DFT results

C54 TiSi2 (#70), [010] axis strained uniaxially by +1%; DFT-PBEsol; lattice parameter along the a axis: 4.764 Å; length of lattice vector b: 8.274 Å; c lattice constant: 8.505 Å; ρ: 4.122 g cm⁻³; ⟨dNN⟩: 2.526 Å; min. Si–1NN distance: 2.520 Å [lab value: TiSi2 (Fddd): a = 4.8, b = 8.27, c = 8.55 Å (quoted from Rosenkranz and Frommeyer, on the paper's own axes); unstrained TiSi2 (orthorhombic, Fddd): density 4.13 g/cm³ (X-ray density)]
MgPd3 (#65), [001] axis strained uniaxially by -3.6%; DFT-PBE; lattice parameter along the a axis: 5.703 Å; length of lattice vector b: 7.626 Å; c lattice constant: 2.841 Å; ρ: 9.232 g cm⁻³; ⟨dNN⟩: 2.772 Å; min. Mg–1NN distance: 2.772 Å
perovskite-type GdRh3B; DFT-PBEsol; lattice parameter along the a axis: 4.163 Å; ρ: 10.97 g cm⁻³; ⟨dNN⟩: 2.254 Å; min. Rh–1NN distance: 2.081 Å; d_max from Rh to its first coordination shell: 2.081 Å [lab value: a = 4.191 Å (cubic perovskite, powder XRD)]
TiPtSiGe (#26), ε_biax = +4.5% in the (001) plane; DFT-r2SCAN; lattice parameter along the a axis: 3.530 Å; length of lattice vector b: 6.767 Å; c lattice constant: 5.616 Å; ρ: 8.508 g cm⁻³; ⟨dNN⟩: 2.510 Å; min. Pt–1NN distance: 2.420 Å
Ge7C (#156); DFT-PBEsol; lattice parameter along the a axis: 3.833 Å; c lattice constant: 25.34 Å; ρ: 5.361 g cm⁻³; ⟨dNN⟩: 2.284 Å; min. C–1NN distance: 1.991 Å; d_max from C to its first coordination shell: 2.016 Å
ScTaO4 (Cmmm), -0.8% biaxial strain in the (001) plane; DFT-PBEsol; lattice parameter along the a axis: 6.607 Å; length of lattice vector b: 6.797 Å; c lattice constant: 3.127 Å; ρ: 6.856 g cm⁻³; ⟨dNN⟩: 1.991 Å; min. Sc–1NN distance: 2.069 Å
ScNbO4 (#115); DFT-r2SCAN; lattice parameter along the a axis: 3.496 Å; c lattice constant: 5.201 Å; ρ: 5.275 g cm⁻³; ⟨dNN⟩: 2.010 Å
Sm3Mn4Co7B4 (#65); DFT-PBE; lattice parameter along the a axis: 5.150 Å; length of lattice vector b: 8.802 Å; c lattice constant: 9.989 Å
TaRu2IrO8 (#44), external pressure of 10 GPa; DFT-r2SCAN; lattice parameter along the a axis: 6.360 Å; length of lattice vector b: 6.477 Å; c lattice constant: 6.127 Å; ρ: 9.253 g cm⁻³; ⟨dNN⟩: 1.945 Å; ⟨dNN⟩ (Ta site, 6-fold coordination): 1.968 Å
PtPdCo2Si4 (#6); DFT-PBE; lattice parameter along the a axis: 5.303 Å; length of lattice vector b: 3.417 Å; c lattice constant: 5.939 Å; ρ: 8.206 g cm⁻³; ⟨dNN⟩: 2.326 Å; β angle of the conventional unit cell: 90.78 °
FePO4 (Cmcm), -1% biaxial strain in the (001) plane; DFT-PBE; lattice parameter along the a axis: 5.254 Å; length of lattice vector b: 7.842 Å; c lattice constant: 6.505 Å; ρ: 3.738 g cm⁻³; ⟨dNN⟩: 1.608 Å; min. O–1NN distance: 1.533 Å [lab value: FePO4 (Cmcm): a = 5.231, b = 7.774, c = 6.333 Å (neutron powder diffraction, on the paper's own axes); unstrained FePO4 (ε, orthorhombic, CrVO4 type, Cmcm): density 3.86 g/cm³ (298 K, average of several determinations, X-ray crystal structure)]
WMoS4 (P-6m2), -3% biaxial strain in the (0001) plane; PBE+D3(BJ); lattice parameter along the a axis: 3.056 Å; c lattice constant: 12.23 Å; ρ: 6.851 g cm⁻³; ⟨dNN⟩: 2.385 Å; min. W–1NN distance: 2.390 Å; d_max from W to its first coordination shell: 2.390 Å